NbW₃S₈ (space group Pmm2, no. 25), +2.4% uniaxial strain along [001], other dimensions held
functional: PBE+D3(BJ)
⟨dNN⟩: 2.418 Å
min. S–1NN distance: 2.414 Å
longest S–neighbour distance in the first coordination sphere: 2.473 Å

δ-WN (space group P-6m2), -1.5% biaxial strain in the (11-20) plane
functional: CHGNet 0.3.0 (machine-learned potential)
E_strain: 5.241 meV per atom
mean biaxial stress (tension positive): -5.566 GPa

HfZrS₂Se₂ (space group P-3m1, no. 164)
functional: PBE+D3(BJ)
remark: doubtful: the gap is so narrow that the bands may be crossed or inverted
computed Eg^dir: 0.929 eV

Al₈P₃As₅ (space group Pm, no. 6), -2.4% uniaxial strain along [001]
functional: PET-OMat-S (machine-learned potential)
V/N: 22.2 Å³ per atom

RuCoSn₂ (space group P6/mmm, no. 191)
functional: PBEsol
V/N: 18.0 Å³ per atom

CrNiHgZn (space group P4mm, no. 99), at 8 GPa
functional: PBEsol
magnetic moment per atom: 0.87 μB/atom

MgHgS₂ (space group R3m, no. 160), +3% biaxial strain in the (0001) plane
functional: PET-MAD-S 1.6 (machine-learned potential)
softest optical mode frequency at q = 0 (negative if unstable): 49.12 1/cm

AlAg (space group R-3m, no. 166), on the lattice of AlCu
functional: LDA
remark: without LO-TO splitting
highest-frequency Γ mode without LO–TO splitting: 436 1/cm

TaPtS₄, freestanding sheet, +1.5% biaxial strain in its plane
functional: PBE
remark: without LO-TO splitting
highest-frequency Γ mode without LO–TO splitting: 325 1/cm

LaY₃N₄ (space group Cmmm, no. 65), +2% biaxial strain in the (001) plane
functional: PBEsol
longest N–neighbour distance in the first coordination sphere: 2.569 Å
perpendicular strain ε⊥ along the (001) normal: -1.094 %

SnO2 (space group P42/nmc)
functional: PBE
remark: doubtful
computed Eg^dir: 0.917 eV
experiment: SnO2 (P42/mnm): band gap = 3.6 eV (n-type)

YTaO₄ (space group P-4m2, no. 115)
functional: PBEsol
formation enthalpy: -3.17 eV/atom
experiment: YTaO4 (M' monoclinic, P2/c): formation enthalpy = -2067 kJ/mol, or -3.571 eV/atom (powder, 298 K, oxide melt solution calorimetry with literature oxide enthalpies)

Sc3In2N5 (space group R-3m), +0.75% biaxial strain in the (0001) plane
functional: PBE
E_strain: 1.800 meV per atom
mean biaxial stress (tension positive): 3.107 GPa

TlSe-type InTlTe₂
functional: PBEsol
formation enthalpy: -0.11 eV/atom

21R-SiC (space group R3m), +0.5% uniaxial strain along [0001]
functional: MEAM (force field)
E_strain: 0.374 meV per atom
uniaxial tensile stress (negative in compression): 2.310 GPa

Cu₃Co (space group Fm-3m, no. 225)
functional: PBEsol
remark: not the ground state
magnetic moment per atom: 0.34 μB/atom